At the DFT-PBEsol level, Ir₃Si (space group Fm3̄m) shows a volume of 14 Å³/atom. According to SevenNet-0 (machine-learned potential), ordered In₀.₃₇₅Ga₀.₆₂₅As (space group R3m) (at 4 GPa) has a volume of 24 Å³/atom. At the DFT-PBEsol level, BaCuAlF6 (space group P312) (at 1.5 GPa) shows a volume of 15 Å³/atom. At the WC level, Al₃Te₂Se₂ (space group C2/m) (+0.75% biaxial strain in the (100) plane) shows a volume of 24 Å³/atom. At the DFT-HSE06 level, SrTiV2O8 (space group P-3m1) (+1.2% biaxial strain in the (11-20) plane) shows a volume of 15 Å³/atom. At the DFT-PBEsol level, InBP₂ (space group P4̄m2) shows a volume of 18 Å³/atom. At the CHGNet 0.3.0 (machine-learned potential) level, In₂NbSbO₈ (space group P2) shows a volume of 13 Å³/atom. At the DFT (LDA) level, GeSc₄STe₆ (space group P3̄m1) shows a volume of 26 Å³/atom. At the DFT-r2SCAN level, SrNi₂P₂ (space group I4/mmm) (+2.4% biaxial strain in the (110) plane) shows a volume of 17 Å³/atom. According to DFT-r2SCAN, Y₂Mn₃CoSn₄ (space group P4̄m2) has a volume of 22 Å³/atom. At the DFT-r2SCAN level, Sr₂Zn₂As₃ (space group C2/m) shows a volume of 24 Å³/atom. In the lab, Sr2Zn2As3 (C2/m) shows a volume of 23.86 Å³/atom (173 K, diffraction). According to SG4, W₅Ta (space group P4/mmm) (+1% biaxial strain in the (001) plane) has a volume of 16 Å³/atom. At the DFT-PBEsol level, triclinic copper(II) tungstate (space group P1̄) (at 6 GPa) shows a volume of 10 Å³/atom. Experiment gives CuWO4 (P-1) at ambient pressure a volume of 11.10 Å³/atom (diffraction). According to DFT-PBEsol, Ag₁₀Au₂AlIn₃ (space group Pmmm) has a volume of 17 Å³/atom. According to PET-OMAD-S (machine-learned potential), Pd₄AuIn (space group C2/m) (+0.8% biaxial strain in the (001) plane) has a volume of 16 Å³/atom. At the DFT-r2SCAN level, Y₃Pd₂Ga₇ (space group R3̄m) shows a volume of 18 Å³/atom.